{"formula": "CsK3Au2As2", "sg": "Pm", "xc": "GGA-PBEsol", "θ_D from elastic constants [K]": 135.6}
{"formula": "Ta4CN", "sg": "I-4m2", "xc": "GGA-PBEsol", "lowest zone-center optical phonon frequency (negative if imaginary) [cm⁻¹]": 125.4}
{"formula": "Mo3Rh2Pt", "sg": "P-6m2", "xc": "HSE06 hybrid DFT", "E_form [eV per atom]": -0.10}
{"formula": "Cu2GaBSe4", "sg": "I-4", "xc": "GGA-PBEsol", "incompressibility [GPa]": 84}
{"formula": "Sn2Ge2RuP4", "sg": "P1", "xc": "SG4", "conduction-band effective mass [m0]": 0.17}
{"formula": "CdIn2SiN4", "sg": "I-42m", "xc": "mBEEF", "atomic volume [Å3/atom]": 13.7}
{"formula": "manganese disilicide", "sg": "P4/mmm", "xc": "r2SCAN meta-GGA", "remark": "without LO-TO splitting", "highest optical phonon frequency at Γ [cm⁻¹]": 510}
{"formula": "Sc2PbTiO6", "sg": "R3", "case": "+1.2% (0001) biaxial strain", "xc": "r2SCAN meta-GGA", "theoretical E_g (direct) [eV]": 2.975}
{"formula": "K4IBrCl2F4", "sg": "Amm2", "case": "-4.5% (001) biaxial strain", "xc": "PET-OMAD-S (machine-learned potential)", "atomic volume [Å3/atom]": 23.1}
{"formula": "A15 V3Pt", "xc": "BLYP", "mean density of states in a window of roughly ±0.2 eV centred on E_F [states/eV per atom]": 1.579}
{"formula": "Co4AlIn2Ge", "sg": "Pmmm", "xc": "GGA-PBEsol", "lowest zone-center optical phonon frequency (negative if imaginary) [cm⁻¹]": 68.45}
{"formula": "gallium(III) phosphide", "sg": "I4mm", "measured": "GaP (F-43m): volume = 20.24 Å³/atom (diffraction)", "xc": "GGA-PBEsol", "atomic volume [Å3/atom]": 17.7}